CdSe (cadmium selenide), slab model of the (10-10) surface, about 15 Å thick, with Te for the outermost Se; PBE0@PBE; calculated direct band gap: 1.962 eV
monoclinic Ti2N2O [Cc, no. 9], (010)-oriented surface, 5.2 Å film; DFT-PBE; calculated direct band gap: 1.607 eV
trigonal Cu2GaAlO4 [P-3m1, no. 164], (11-20)-oriented surface, 7.3 Å film; DFT-HSE06; calculated direct band gap: 2.378 eV
BiSeI [Pnma]; DFT-HSE06; calculated direct band gap: 2.169 eV [measured: BiSeI (Pnma): smallest direct gap 1.39 eV (film, room-temperature photoluminescence peak)]